DFT results

Crystal  Space group  System  observed  Functional  Remark  Calculated energy band gap [eV]
Sb4Se3S3  Pmn21  -2.4% biaxial strain in the (010) plane  Sb4Se3S3 (alloy, Pnma): band gap 1.33 eV (nanostructure, optical absorption)  PBE0@PBE  doubtful: the k-points may have missed a band edge, or a crossing of bands  1.9